Within HSE06 hybrid DFT, CaZrP<sub>2</sub>(11-20) [No. 160] (7.6 Å film) is found to have a calculated band-gap energy of 0.64 eV.

Within HSE06 hybrid DFT, Rb<sub>4</sub>K<sub>2</sub>AsP [No. 12] is found to have a calculated band-gap energy of 0.54 eV.

The (100) surface of TiAl6 [C2/m] (9.5 Å film) was studied in DFT (PBEsol), where its calculated band-gap energy equals 0.00 eV.

In experiments on KLaS2 (R-3m), the band gap is 3.82 eV (doped, band edge in photoluminescence excitation). Within DFT (PBEsol), KLaS<sub>2</sub>(11-20) [No. 166] (8.5 Å film) is found to have a calculated band-gap energy of 2.55 eV.

IrIn<sub>2</sub>(110) [No. 225] (6.7 Å film) was studied in HSE06 hybrid DFT, where its calculated band-gap energy equals 0.00 eV.

Rb<sub>3</sub>ScF<sub>6</sub> [No. 225] was studied in MS0, where its calculated band-gap energy equals 6.94 eV.

The (100) surface of IrRhCo2 [I-4m2] (5.4 Å film) was studied in HSE06 hybrid DFT, where its calculated band-gap energy equals 0.00 eV.

Within B1WC, ZnIn<sub>2</sub>Se<sub>3</sub>S [No. 8] is found to have a calculated band-gap energy of 1.85 eV.

VPt<sub>4</sub>Pd<sub>2</sub>(001) [No. 12] (12.2 Å film) was studied in r2SCAN meta-GGA, where its calculated band-gap energy equals 0.00 eV.

The (0001) surface of ScAl2Si2 [P-3m1] (12.3 Å film) was studied in HSE06 hybrid DFT, where its calculated band-gap energy equals 0.00 eV.

Within HSE06 hybrid DFT, MgZn<sub>2</sub>Te<sub>3</sub>(110) [No. 20] (11.8 Å film) is found to have a calculated band-gap energy of 2.81 eV.

Within HSE06 hybrid DFT, Cs4Ca2Cl4IBr3 [Amm2] is found to have a calculated band-gap energy of 5.46 eV.

Within HISS, a (100) film of Ca3Mg2Zn2 (about 11 Å thick (on the ordered crystal's own axes), with Al for the outermost Mg) is found to have a calculated band-gap energy of 0.00 eV.

Within r²SCAN+rVV10, Y<sub>2</sub>Ni<sub>3</sub>Cu(10-10) [No. 194] (4.4 Å film) is found to have a calculated band-gap energy of 0.00 eV.

Within HISS, ScHfZn<sub>2</sub>(110) [No. 225] (4.6 Å film) is found to have a calculated band-gap energy of 0.00 eV.

Within OFR2, GaO [No. 71] is found to have a calculated band-gap energy of 1.80 eV.